Computed values

Sc4Se3S (R-3m)
functional: r2SCAN
bulk modulus: 91 GPa

sodium cadmium oxide NaCd3O4 (Cmmm)
functional: r2SCAN
calculated energy gap: 0.00 eV

TbCo4B (P6/mmm)
functional: r2SCAN
formation energy: -0.22 eV atom⁻¹

yttrium indium selenide Y3InSe6 (Cmc2_1)
functional: r2SCAN+rVV10
κ_lat along the a axis at 300 K from the phonon Boltzmann equation in r2SCAN: 2.24 W/(m K)
phonon thermal conductivity along b at 300 K from r²SCAN Boltzmann transport calculations: 1.68 W/(m K)
lattice contribution to the c-axis thermal conductivity at 300 K from Boltzmann transport theory at the r2SCAN level: 2.50 W/(m K)
Λ_50 at 300 K (phonon BTE, r2SCAN): 45.6 nm
direction-averaged phonon thermal conductivity of the isotopically pure crystal at 300 K from the Boltzmann transport equation with r2SCAN: 2.16 W/(m K)
τ_4ph⁻¹/τ_tot⁻¹ for heat-carrying modes (r2SCAN-BTE, T = 300 K): 4.8 %

Ru-Os compound Ru3Os (P6_3/mmc), (20-21)-oriented surface
functional: r2SCAN
work function φ: 5.03 eV

nickel tungsten oxide NiWO4 (P2/c)
functional: HSE06
maximum magnetic moment on an individual atom: 1.72 μB
J_s: 0.00 T
energy change from FM to the most stable non-FM ordering: -8 meV per magnetic atom
experiment: ordered moment 2.25 μB (for Ni, by neutron diffraction, on a single crystal)

hafnium zirconium oxide HfZr3O8 (I-42m)
functional: HSE06
calculated minimum direct energy gap: 5.88 eV
calculated SOC-corrected band gap: 5.83 eV

strontium vanadium oxide SrV2O5 (Pmmn), gap: own, wavelength: 633, thickness: 200
functional: r2SCAN+U with independent particles and r2SCAN+U's gap, at long wavelengths
static refractive index in the independent-particle approximation: 2.13
independent-particle birefringence Δn in the long-wavelength limit: 0.149

Sr3Y2Ge3O12 garnet
functional: HSE06
calculated energy gap: 5.06 eV

Bi2Ge3Te6 (R3m)
functional: r2SCAN+rVV10
transport spin polarisation P_t (negative for minority spin): 0.00 %
√⟨v_F²⟩: 2.87 10⁵ m/s
min. plasma freq. over all directions: 0.72 eV
resistivity × mean free path (ρλ): 225.9 10⁻¹⁶ Ω m²
best-axis ρλ product: 204.0 10⁻¹⁶ Ω m²
resistivity × electron MFP, worst axis: 287.8 10⁻¹⁶ Ω m²

ZnGa2GeN4 (I-42m)
functional: r2SCAN
maximum directional lattice thermal conductivity at 300 K from the Boltzmann transport equation with r2SCAN: 88.58 W/(m K)

Sc-Pd-Ga compound Sc3PdGa3 (C2/m)
functional: r2SCAN
shear modulus of elasticity: 47 GPa
elastic modulus (E): 120 GPa